First-principles data

Task: estimate the HSE06@PBE result for the (11-20) surface of Li2GeWO6 [R-3] (7.6 Å film).
Answer: computed smallest valence-to-conduction band gap at the same k-point 3.733 eV

Task: estimate the DFT-HSE06 result for a freestanding sheet of PtS2 [P-3m1, #164] (N = 2 layers).
Answer: computed smallest valence-to-conduction band gap at the same k-point 1.947 eV

Q: What does DFT-PBE give for a (11-20) slab of InGaP2 [P3m1, #156] (d_slab = 6.1 Å)?
A: The computed smallest valence-to-conduction band gap at the same k-point is 1.408 eV.
As measured, bulk Ga0.5In0.5P (alloy, F-43m) has a band gap of 1.85 eV (direct).

Q: What does PBE0@PBE give for the (010) surface of Zn2SSe [Cm] (7.8 Å film)?
A: The computed smallest valence-to-conduction band gap at the same k-point is 4.189 eV.

Q: What does DFT-HSE06 give for a (010) slab of anticotunnite Na2S (d_slab = 8.6 Å)?
A: The computed smallest valence-to-conduction band gap at the same k-point is 2.765 eV.

Q: What does WC give for TlBiTe2 [R-3m, #166]?
A: The computed smallest valence-to-conduction band gap at the same k-point is 0.364 eV.

Q: What does HSEsol give for KI [Pm-3m, #221]?
A: The computed smallest valence-to-conduction band gap at the same k-point is 4.491 eV.
Experiment gives KI (B1 (NaCl-type), Fm-3m) a band gap of 6.2 eV.

Task: estimate the PBEsol+D3(BJ) result for tetragonal BiOCl.
Answer: computed smallest valence-to-conduction band gap at the same k-point 2.840 eV
In experiments on BiOCl (P4/nmm), the smallest direct gap is 3.5 eV (298 K, optical absorption).

Task: estimate the HSE06@PBE result for a (11-20) slab of Si3Ge2Sn [P3m1, #156] (H-passivated thin film, t = 4.0 Å).
Answer: computed smallest valence-to-conduction band gap at the same k-point 2.721 eV

Q: What does HSE06@PBE give for a (001) slab of monoclinic AlNbO4 (d_slab = 18.5 Å)?
A: The computed smallest valence-to-conduction band gap at the same k-point is 5.382 eV.

Q: What does HSE06@PBE give for alpha-quartz SiO2 [P3221]?
A: The computed smallest valence-to-conduction band gap at the same k-point is 7.998 eV.
When SiO2 (P42/mnm) is measured, the optical gap is 8.75 eV (single crystal, 290 K, optical absorption threshold).

Q: What does DFT-PBEsol give for a (010) slab of delta-RbPbI3 (d_slab = 9.5 Å)?
A: The computed smallest valence-to-conduction band gap at the same k-point is 2.678 eV.

Q: What does HSE06@PBE give for CsBiF6 [R-3, #148]?
A: The computed smallest valence-to-conduction band gap at the same k-point is 5.067 eV.

Task: estimate the DFT-PBEsol result for the (110) surface of LuAuSn [F-43m] (4.6 Å film).
Answer: computed smallest valence-to-conduction band gap at the same k-point 0.316 eV

Task: estimate the PBE0@PBE result for the (110) surface of SiSe2 [I-42d] (6.0 Å film).
Answer: computed smallest valence-to-conduction band gap at the same k-point 3.521 eV

Q: What does HSE06@PBE give for a (010) slab of HfSiO4 [Cmmm, #65] (d_slab = 13.1 Å)?
A: The computed smallest valence-to-conduction band gap at the same k-point is 3.584 eV.

Q: What does DFT-HSE06 give for a (11-20) slab of CsRbTiF6 [P3m1, #156] (d_slab = 6.0 Å)?
A: The computed smallest valence-to-conduction band gap at the same k-point is 7.167 eV.

Task: estimate the HSE06@PBE result for a sheet of BiSbSeTe2 [C2/m] (1 layer).
Answer: computed smallest valence-to-conduction band gap at the same k-point 1.469 eV

Q: What does optB88-vdW give for a freestanding sheet of SnBiSbTe4 [R3m, #160] (N = 2 layers)?
A: The computed smallest valence-to-conduction band gap at the same k-point is 0.466 eV.

Task: estimate the HSE06@PBE result for a (100) slab of KMgSb [P4/nmm, #129] (d_slab = 4.8 Å).
Answer: computed smallest valence-to-conduction band gap at the same k-point 1.611 eV

Q: What does HSE06@PBE give for a (100) slab of SiGe [Pmma, #51] (H-passivated thin film, t = 4.0 Å)?
A: The computed smallest valence-to-conduction band gap at the same k-point is 2.846 eV.

Task: estimate the PBE0@PBE result for the (110) surface of Cs2GeF6 [Fm-3m] (13.0 Å film).
Answer: computed smallest valence-to-conduction band gap at the same k-point 8.867 eV

Q: What does PBE0@PBE give for Li3PS4 [I-42m, #121]?
A: The computed smallest valence-to-conduction band gap at the same k-point is 4.791 eV.

Task: estimate the DFT-PBEsol result for the (11-20) surface of hexagonal diamond Si [P63/mmc] (9.6 Å film, hydrogen-capped).
Answer: computed smallest valence-to-conduction band gap at the same k-point 1.514 eV
When bulk Si (phase not stated) is measured, the smallest direct gap is 3.4 eV (4.2 K, at Γ point).

Q: What does DFT-PBEsol give for tsumgallite (HGaO2)?
A: The computed smallest valence-to-conduction band gap at the same k-point is 3.615 eV.
In the lab, HGaO2 (α, orthorhombic, Pnma) shows an optical gap of 5.27 eV (direct allowed, sol-gel film on quartz annealed at 300 C, UV-VIS absorption).

Q: What does HSE06@PBE give for scheelite ZrGeO4?
A: The computed smallest valence-to-conduction band gap at the same k-point is 6.130 eV.

Q: What does GLLB-SC give for the (11-20) surface of GaAlN2 [P3m1] (9.4 Å film)?
A: The computed smallest valence-to-conduction band gap at the same k-point is 4.433 eV.

Task: estimate the HSE06@PBE result for InGa5N6 [P31m, #157].
Answer: computed smallest valence-to-conduction band gap at the same k-point 2.596 eV

Task: estimate the HSE03 result for a (010) slab of Al2InGa3Sb6 [Cm, #8] (d_slab = 13.1 Å).
Answer: computed smallest valence-to-conduction band gap at the same k-point 1.207 eV

Q: What does PBE0@PBE give for a (001) slab of KO4I [I4_1/a, #88] (d_slab = 9.7 Å)?
A: The computed smallest valence-to-conduction band gap at the same k-point is 5.376 eV.

Task: estimate the DFT-PBE result for the (110) surface of zinc-blende GaSb [F-43m] (6.6 Å film) (remark: doubtful: the gap is so narrow that the bands may be crossed or inverted).
Answer: computed smallest valence-to-conduction band gap at the same k-point 0.521 eV
In experiments on bulk GaSb (F-43m), the band gap is 0.68 eV (300 K).

Q: What does DFT (LDA) give for a (110) slab of GeSe2 [Pa-3, #205] (d_slab = 9.6 Å)?
A: The computed smallest valence-to-conduction band gap at the same k-point is 0.671 eV.
In the lab, bulk GeSe2 (P21/c) shows a band gap of 2.5 eV (crystalline).